First-principles data

## Si3GeSn2 (space group Imm2)
DFT (PBE) results
V/N: 26 Å³ per atom

## Cd3Se2S (space group Cc)
PET-OMAD-S+D3(BJ) (machine-learned potential) results
V/N: 26 Å³ per atom

## Al2 As3 In1 (space group P3m1, #156)
PET-OMAD-S (machine-learned potential) results
V/N: 25 Å³ per atom

## S1 Sb4 Se3 Te2 (space group Pm, #6)
r2SCAN+rVV10 results
V/N: 29 Å³ per atom

## C1 N1 V2 (space group P4/mmm, #123)
DFT-LDA results
V/N: 8 Å³ per atom

## fct FePt
PET-OMat-S (machine-learned potential) results
V/N: 13 Å³ per atom
lab value: volume 13.80 Å³/atom (diffraction)

## Ni5 Pd1 (space group P2/m, #10)
DFT (PBEsol) results
V/N: 11 Å³ per atom

## In1 S1 Sb1 Te2 (space group R3m, #160)
MACE-MPA-0+D3(BJ) (machine-learned potential) results
V/N: 28 Å³ per atom

## F1 Hf1 N1 (space group F-43m, #216)
PET-OMAD-S (machine-learned potential) results
V/N: 11 Å³ per atom

## diamond cubic Si (space group Fd-3m, #227)
DFT-LDA results
V/N: 20 Å³ per atom
lab value: volume 20.02 Å³/atom (diffraction)

## Al1 N6 Sc3 Y2 (space group C2, #5)
PET-OMat-S+D3(BJ) (machine-learned potential) results
V/N: 12 Å³ per atom

## Al2 As2 In2 P1 Sb1 (space group Pmm2, #25)
PBE+D3(BJ) results
V/N: 26 Å³ per atom